First-principles data

PBEsol run on α-TeO2, -3.6% [110] uniaxial strain finished: lattice constant a = 4.716 Å, lattice constant c = 7.521 Å, density = 6.341 g/cm³, longest distance from O to its first shell of neighbours = 2.127 Å, mean transverse strain = 0.104 % [expt.: unstrained TeO2 (paratellurite, P41212): density 5.99 g/cm³ (298 K); unstrained TeO2 (paratellurite, tetragonal, P41212): a = 4.81, c = 7.613 Å]
PBEsol run on FeCoPdNi (Pmmm, #47) finished: lowest optical phonon at the zone centre (negative if imaginary) = 133.0 cm⁻¹
PET-OMat-S (machine-learned potential) run on B7N2P3As2 (Imm2, #44) finished: shear modulus (Hill average) = 120.5 GPa, Young's modulus (Hill average) = 292.5 GPa, Poisson's ratio (Hill average) = 0.213, Vickers hardness (empirical estimate) = 18.20 GPa, longitudinal speed of sound in a polycrystal = 9.233 km/s, transverse speed of sound in a polycrystal = 5.573 km/s
PBE0@PBE run on ordered WS1.5Te0.5 (P3m1, #156) finished: calculated band gap = 1.71 eV
PBEsol run on ScTaV2Re2 (Imm2, #44), [001], [010] shear strain component = +3.38% finished: mean distance to the nearest neighbour = 2.674 Å, shortest distance from Sc to its first shell of neighbours = 2.961 Å, longest distance from Sc to its first shell of neighbours = 3.203 Å
r2SCAN run on WB4 (Immm) finished: volume = 8.5 Å³ per atom [expt.: WB4 (P63/mmc): volume 7.42 Å³/atom (diffraction)]
PBEsol run on forsterite (Mg2SiO4) (Pnma, #62), under an applied pressure of 6 GPa finished: lattice constant a = 10.00 Å, lattice constant b = 5.891 Å, lattice constant c = 4.717 Å, density = 3.362 g/cm³, mean distance to the nearest neighbour = 1.748 Å, shortest distance from Mg to its first shell of neighbours = 2.009 Å [expt.: Mg2SiO4 (Pnma): a = 10.193, b = 5.977, c = 4.752 Å (296 K, diffraction, on the paper's own axes); Mg2SiO4 (forsterite, Pnma) at ambient pressure: density 3.22 g/cm³ (theoretical density)]
PBE+U run on Li4BiNi3O8 (R-3m, #166) finished: net moment = 0.31 μB per atom
PBE run on FeRhNi2 (Pmm2, #25), at the lattice parameters of FeCoNi2 finished: mean distance to the nearest neighbour = 2.464 Å, mean distance from the Rh site to its 12 nearest neighbours = 2.533 Å
vdW-DF-C09 run on open-framework Si (Si24) (Cmcm, #63) finished: mean electron mass = 0.30 electron masses [expt.: Si (phase not stated): electron mass 0.19 m_e (light electrons (smaller of two masses))]
LDA run on ordered Ga0.5Al0.5Sb (R3m, #160), -2% equibiaxial strain in (0001) finished: lattice constant a = 4.208 Å, lattice constant c = 21.27 Å, density = 5.197 g/cm³, mean distance to the nearest neighbour = 2.598 Å, shortest distance from Al to its first shell of neighbours = 2.601 Å, longest distance from Al to its first shell of neighbours = 2.638 Å
AM05 run on Cd2AsBr (P3m1, #156), at the lattice parameters of Cd2AsCl finished: lowest optical phonon at the zone centre (negative if imaginary) = 34.10 cm⁻¹
PBEsol run on Heusler MnNi2Sb (Fm-3m) finished: volume = 13.3 Å³ per atom [expt.: volume 13.50 Å³/atom (diffraction)]
GFN1-xTB (tight binding) run on Pb3SnTe4 (P4/mmm, #123) finished: shear modulus (Hill average) = 52.04 GPa, Young's modulus (Hill average) = 133.0 GPa, elastic constant C11 = 175.2 GPa, elastic constant C12 = 147.0 GPa, elastic constant C13 = -19.53 GPa, elastic constant C33 = 331.2 GPa
PBEsol+U run on HfZrGe2O8 (I-4) (remark: doubtful) finished: hole mass (harmonic mean over directions) = 1.447 m_e
PET-OMAD-S (machine-learned potential) run on SnCrO5 (Pm, #6) (remark: without LO-TO splitting) finished: top optical phonon = 956 cm⁻¹
PBE run on NaMnO2 (C2/m, #12), at the lattice parameters of NaNiO2 finished: largest spin moment on one atom = 3.606 μB [expt.: unstrained NaMnO2 (C2/m): ordered moment 2.92 μB (for Mn)]
r2SCAN run on hcp Ag, -2.4% equibiaxial strain in (0001) finished: lowest optical phonon at the zone centre (negative if imaginary) = 61.34 cm⁻¹
PBE+D3(BJ) run on Mg3SnO4 (Cmmm, #65), at the lattice parameters of Mg3ZnO4 (remark: without LO-TO splitting) finished: top optical phonon = 699 cm⁻¹
rev-vdW-DF2 run on GeC (P-6m2, #187) finished: volume = 11.3 Å³ per atom
PBE+U run on Li4TiV3O10 (P-4m2) finished: energy of formation = -2.64 eV per atom
LAK run on ordered Hf0.5Zr0.5Ge (P4/mmm, #123) finished: energy of formation = -0.62 eV per atom
PET-OMAD-S (machine-learned potential) run on LiZrPt2 (Fm-3m, #225) finished: volume = 15.9 Å³ per atom
SevenNet-0 (machine-learned potential) run on Fe2Co5Ni3 (P3m1, #156) finished: volume = 10.5 Å³ per atom